Calculated properties

ThCr2Si2-type BaPd2As2(1 0 0) surface, 9.0 Å thick / PBE / average nearest-neighbor distance ⟨dNN⟩: 2.661 Å / geometric slab thickness excluding atomic radii: 7.098 Å / separation of the closest pair of atoms: 2.513 Å
ordered Ga0.8Al0.2As(11-20) surface in Cm, #8, 4.0 Å thick / r2SCAN / ionisation energy: 5.56 eV
AlIn3Ga4O12 in P-3m1, #164 / PBE / mass density: 6.062 g/cm3 / average nearest-neighbor distance ⟨dNN⟩: 2.001 Å / cell parameter a: 3.307 Å / lattice parameter c: 24.37 Å / mean separation ⟨d⟩ between indium and its 6 closest neighbors: 2.203 Å / mean separation ⟨d⟩ between aluminum and its 6 closest neighbors: 2.096 Å
BaCa2PbO in P4/mmm, #123 / SevenNet-l3i5 (machine-learned potential) / bulk modulus: 34 GPa
Ni3Sn2Sb2 in C2/m, (001) surface, 5.0 Å film / LDA / average nearest-neighbor distance ⟨dNN⟩: 2.534 Å / geometric slab thickness excluding atomic radii: 3.421 Å / separation of the closest pair of atoms: 2.523 Å
Bi2InSbTeSe5 in Cm, #8 / PBE+D3(BJ) / formation enthalpy: -0.35 eV/atom
Pb3S2Se in P-3m1, #164, Bi(Se) defect, 1 out of 4 / MACE-MPA-0 (machine-learned potential) / substitution energy E_sub: 1.96 eV
Se in Pm-3m, #221 / optB88-vdW / average DOS within approximately ±0.4 eV of the Fermi level: 0.515 states/eV per atom
hcp Y in P63/mmc, #194 / r²SCAN+rVV10 / atomic volume: 33.1 Å³ per atom; vs experiment: volume = 33.18 Å³/atom (diffraction)
Pb2Si3C5 in C2, #5 / PBE / electron effective mass: 0.31 mₑ
Ta2VC3(10-10) surface in P-3m1, #164, 5.4 Å thick / revPBE / average DOS within approximately ±0.2 eV of the Fermi level: 0.380 states/eV per atom
WMo2S4Se2 in Cm, #8, two-dimensional crystal, 1L nanosheet / PBE+D3(BJ) / electron effective mass: 0.50 mₑ
Ca2PtZn(0 1 0) surface in Amm2, #38, 8.4 Å thick / PBEsol / WF: 2.96 eV
Li2NbBiO6 in R3, #146, Ti(Nb) defect, 1 out of 4 / PBE / largest atomic spin magnetic moment: 0.136 μ_B
cubic spinel SiGe2N4 / PBE / mass density: 5.652 g/cm3 / average nearest-neighbor distance ⟨dNN⟩: 1.867 Å / cell parameter a: 8.139 Å / mean separation ⟨d⟩ between germanium and its 4 closest neighbors: 2.007 Å / mean separation ⟨d⟩ between silicon and its 4 closest neighbors: 1.811 Å
TaTiB2(10-10) surface in R-3m, #166, 4.7 Å thick / PBE / average nearest-neighbor distance ⟨dNN⟩: 2.200 Å / geometric slab thickness excluding atomic radii: 4.658 Å / separation of the closest pair of atoms: 2.134 Å
ordered InTe0.5Se0.5 in Cm, #8, two-dimensional crystal, 2 monolayers / MACE-MPA-0+D3(BJ) (machine-learned potential) / cleavage energy: 0.30 J m⁻²
Mg5CdTe5Se in P31m, #157 / PBE0@PBE / calculated bandgap: 3.42 eV
RbGaF4, (100) surface slab, roughly 7 angstroms thick, using the ordered phase's crystallographic axes, outermost fluorine atoms replaced by bromine / PBE / ionisation energy: 6.99 eV
Cd(0 0 1) surface in I4/mmm, #139, 13.1 Å thick / LDA / WF: 4.19 eV; vs experiment: Cd (P63/mmc): work function = 4.04 eV (approximate, photoelectric threshold)
3R graphite (C), two-dimensional crystal, 2 monolayers / non-SCC DFTB+LJ (tight binding) (remark: doubtful: it includes the strain energy of another functional's geometry) / cleavage energy: 0.60 J m⁻²
RuAl2 in I4/mmm, #139, neutral Va(Al) defect, periodic cell with 27 atoms / r2SCAN / average displacement of first-nearest-neighbor atoms away from the defect site: -0.017 Å / largest atomic shift in the host crystal: 0.161 Å
SnSi5C6 in P3m1, #156, neutral Va(C) defect (site 2 of 6), 48-atom simulation cell, with respect to the elemental phases / PBEsol / ΔEf: 3.69 eV
marcasite-type NiSb2(0 1 0) surface, 9.6 Å thick / PBEsol / average DOS within approximately ±0.2 eV of the Fermi level: 0.551 states/eV per atom